Simulation summary

According to DFT (PBE), In2AlN3 (P-3m1) has a calculated VBM–CBM gap of 0.97 eV.
When LaAlO3 (R-3c) is measured, the band gap is 5.6 eV (single crystal, optical measurement). According to HSE06@PBE, rhombohedral lanthanum aluminate (R-3c) has a calculated VBM–CBM gap of 5.93 eV.
Experimentally, unstrained Mg2Si (Fm-3m) has a band gap of 0.71 eV (polycrystal). According to WC, beta-magnesium silicide (-1.5% [001] uniaxial strain) (remark: doubtful: the gap is so narrow that the bands may be crossed or inverted) has a calculated VBM–CBM gap of 0.14 eV.
According to DFT (PBE), rock-salt magnesium sulfide (-1.5% [110] uniaxial strain) has a calculated VBM–CBM gap of 2.68 eV.
Experimentally, unstrained SrS (Fm-3m) has a band gap of 4.1 eV (298 K). At the GW (G₀W₀@PBE) level, rock-salt strontium sulfide (Fm-3m) ((001) biaxial strain, ε = +1.5%) shows a calculated VBM–CBM gap of 3.91 eV.
According to DFT (LDA), GeSi3 (P-4m2) has a calculated VBM–CBM gap of 0.26 eV.
At the DFT (r2SCAN) level, SnSi3 (P3m1) shows a calculated VBM–CBM gap of 0.00 eV.
At the DFT (LDA) level, trigonal ordered Ga0.5Al0.5As (P3m1) (under uniaxial strain of +3.6% in the [0001] direction, other dimensions fixed) shows a calculated VBM–CBM gap of 0.33 eV.
When unstrained ZnSe (F-43m) is measured, the band gap is 2.58 eV (298 K, direct). At the HSEsol level, zinc selenide (ZnSe) ((111) biaxial strain, ε = +2%) shows a calculated VBM–CBM gap of 2.12 eV.
As measured, HfN (Fm-3m) has a band gap of 0 eV (a metal, no gap). According to RPBE, rock-salt hafnium nitride (Fm-3m) has a calculated VBM–CBM gap of 0.00 eV.
Experimentally, unstrained GeO2 (rutile, P42/mnm) has a band gap of 4.68 eV (10 K, optical absorption). At the PBE0 level, argutite (germanium dioxide) ((001) biaxial strain, ε = +1%) shows a calculated VBM–CBM gap of 4.23 eV.
At the rev-vdW-DF2 level, NaSrSb (P-62m) (on the lattice of NaSrAs) shows a calculated VBM–CBM gap of 0.85 eV.
Experiment gives NaF (Fm-3m) at ambient pressure a band gap of 11.5 eV (approximate value). According to HSE06@PBE, villiaumite (sodium fluoride) (at 4.5 GPa) has a calculated VBM–CBM gap of 8.99 eV.
According to DFT (PBE), α-magnesium hydride (under uniaxial strain of +1% in the [110] direction, other dimensions fixed) has a calculated VBM–CBM gap of 3.67 eV.
As measured, unstrained AlN (2H, P63mc) has a band gap of 6.2 eV (direct). At the DFT (PBEsol) level, wurtzite AlN (P63mc) (-1.2% biaxial strain in the (0001) plane) shows a calculated VBM–CBM gap of 4.31 eV.
When LiZnAs (F-43m) at ambient pressure is measured, the band gap is 1.5 eV (direct). At the DFT (PBEsol) level, Nowotny–Juza lithium zinc arsenide (at 12 GPa) shows a calculated VBM–CBM gap of 0.72 eV.